monoclinic W2RbSbO8 (No. 9) / r2SCAN+rVV10 / calculated band gap Eg: 2.64 eV
orthorhombic ZnSbAs (No. 33) / HSE06 / calculated band gap Eg: 0.91 eV
rhombohedral AuNa3Te2 (No. 167), temperature: 300 / Boltzmann equation in PET-MAD, on a structure that the potential relaxed and DFT didn't / direction-averaged lattice thermal conductivity at 300 K from the phonon BTE with a machine-learning interatomic potential: 1.04 W/m-K / κph at 300 K along the most thermally conductive direction, from the BTE using a machine learning potential (MLP): 1.56 W/m-K / lattice contribution to the thermal conductivity at 300 K, minimized over direction (Boltzmann equation, ML interatomic potential): 0.79 W/m-K / max-to-min anisotropy ratio of the phonon thermal conductivity at 300 K from BTE calculations with a machine-learned force field: 1.98 / isotopically pure mean κL at 300 K (MLIP, BTE): 1.05 W/m-K / mean relative phonon linewidth at 300 K (BTE, machine-learning potential): 5.3 %
Ca2Pd3Al (R-3m) / r²SCAN / electron-phonon resistivity at 300 K: 14.6 μΩ·cm
hexagonal Zr2AsTe (No. 194) / phonons alone in r2SCAN, at 300 K / r2SCAN electron mean free path at 300 K: 4.9 nm
rhombohedral La2GeCl2 (No. 166) / r2SCAN+D4 / volume per atom: 31.2 A^3/atom
half-Heusler NiDySb / r²SCAN (remark: 4f moments left out) / magnetic moment: 0.00 μB/atom
cubic Au4AgSr (No. 216) / r²SCAN / density: 13.21 g/cc / ΔE vs. competing phases: 21 meV atom⁻¹ / cohesive energy per atom: 3.50 eV/atom / density of states at the Fermi energy: 0.32 per eV per atom
La2SnS5 (Pbam) / r2SCAN+rVV10 / density: 5.14 g/cc / ΔE vs. competing phases: -30 meV atom⁻¹ / cohesive energy per atom: 5.24 eV/atom
tetragonal HgNa2O2 (No. 139) / HSE06 / E_form: -1.06 eV/atom
C15b InCu4Yb / r²SCAN / E_form: -0.26 eV/atom
TiReTc (P4/mmm) / r²SCAN / volume per atom: 14.7 A^3/atom
rhombohedral CuBiLi2I6 (No. 146) / r2SCAN+D4 (remark: or more) / largest principal effective mass of holes: 50 m_e
tetragonal InPd4LiNa2 (No. 123) / r²SCAN / density: 7.28 g/cc / cohesive energy per atom: 3.16 eV/atom / density of states at the Fermi energy: 0.24 per eV per atom
orthorhombic ZnCaNI (No. 63), temperature: 300 / Boltzmann equation in r2SCAN / BTE-calculated mean phonon thermal conductivity κph at 300 K using the r²SCAN functional: 6.25 W/m-K
tetragonal CuNaF4 (No. 140) / HSE06 / calculated band gap Eg: 3.94 eV
orthorhombic ZrCuNaSe3 (No. 62) / TASK / calculated band gap Eg: 0.80 eV [expt.: optical gap 1.0 eV (at an unstated temperature, by diffuse reflectance, on a powder)]
rhombohedral Pb2SBr2 (No. 166) / r2SCAN+rVV10 with independent particles and r2SCAN+rVV10's gap, at long wavelengths / independent-particle birefringence Δn in the long-wavelength limit: 0.078 / zero-frequency IPA refractive index n(0): 2.71
orthorhombic Mn2CdO3 (No. 44) / PBE with ACBN0's U's / mean Hubbard parameter U for the p states of the most electronegative anion (ACBN0): 5.2 eV
monoclinic La3GeI5 (No. 11) / a calculation of effective masses (r2SCAN on HSE06+D3's structure, without spin-orbit coupling) / hole effective mass in the lightest direction: 0.19 m_e / splitting between the top two valence bands at the VBM: 0.12 eV / minimum energy separation to the next conduction band for states near the CBM: 0.27 eV / closest approach in energy of the top valence band to the next lower band around the VBM: 0.05 eV / energy of the lowest opposite-spin conduction state above the conduction band minimum: 0.00 eV / splitting between the spin-up and spin-down valence band maxima: 0.00 eV
tetragonal Ti2Na2As2O (No. 139) / r2SCAN+rVV10 / site magnetic moment (max.): 0.47 μ_B / saturation magnetic polarisation Js: 0.00 T / energy advantage of parallel spin alignment over the best alternative arrangement: -21 meV per magnetic atom
tetragonal AlGaCdTe4 (No. 82) / r2SCAN+rVV10 / E_form: -0.50 eV/atom
FeNiBe3 (Cmcm) / r²SCAN / magnetic moment: 0.00 μB/atom
GaAsP2O8 (C2) / r²SCAN / E_form: -2.06 eV/atom